BaMgC2O6 (R-3c), at 12 GPa | DFT (PBE) | lattice constant a 4.967 Å | lattice constant c 30.91 Å | density 4.250 g/cm³ | mean distance to the nearest neighbour 1.501 Å | shortest distance from O to its first shell of neighbours 1.285 Å | longest distance from O to its first shell of neighbours 1.285 Å; vs experiment: BaMgC2O6 (R-3c) at ambient pressure: a = 5.021, c = 33.581 Å (single crystal, 293 K, single-crystal X-ray diffraction); BaMgC2O6 (norsethite, R32) at ambient pressure: density = 3.74 g/cm³ (single crystal, natural)
WNbSe3Te (P3m1), +0.75% biaxial strain in the (0001) plane | PBE+D3(BJ) | lattice constant a 3.412 Å | lattice constant c 12.94 Å | density 8.164 g/cm³ | mean distance to the nearest neighbour 2.599 Å | shortest distance from Nb to its first shell of neighbours 2.569 Å | longest distance from Nb to its first shell of neighbours 2.774 Å
Ni3PdGe2Si2 (Pm), -0.75% biaxial strain in the (010) plane | DFT (PBE) | lattice constant a 5.381 Å | lattice constant b 3.467 Å | lattice constant c 5.842 Å | density 7.373 g/cm³ | mean distance to the nearest neighbour 2.349 Å | shortest distance from Pd to its first shell of neighbours 2.369 Å
Al5Ag3 (P4/mmm), +3% biaxial strain in the (001) plane | DFT (r2SCAN) | lattice constant a 4.169 Å | lattice constant c 7.887 Å | density 5.553 g/cm³ | mean distance to the nearest neighbour 2.862 Å | shortest distance from Al to its first shell of neighbours 2.855 Å | longest distance from Al to its first shell of neighbours 2.948 Å
AuCuIn (Cmcm) | DFT (PBE) | lattice constant a 3.263 Å | lattice constant b 14.36 Å | lattice constant c 4.519 Å | density 11.77 g/cm³ | mean distance to the nearest neighbour 2.764 Å | shortest distance from Cu to its first shell of neighbours 2.750 Å
InGaSeTe (R3m) | PBE+D3(BJ) | lattice constant a 4.059 Å | lattice constant c 24.85 Å | density 5.494 g/cm³ | mean distance to the nearest neighbour 2.646 Å | shortest distance from Ga to its first shell of neighbours 2.620 Å | longest distance from Ga to its first shell of neighbours 2.675 Å
MnAgRb2F6 (Fm-3m) | DFT (PBEsol) | lattice constant a 8.569 Å | density 4.727 g/cm³ | mean distance to the nearest neighbour 2.202 Å
ZnAgCa (C2/m), +1.5% biaxial strain in the (001) plane | DFT (PBEsol) | lattice constant a 10.71 Å | lattice constant b 4.620 Å | lattice constant c 7.212 Å | density 5.497 g/cm³ | mean distance to the nearest neighbour 2.784 Å | shortest distance from Ca to its first shell of neighbours 3.104 Å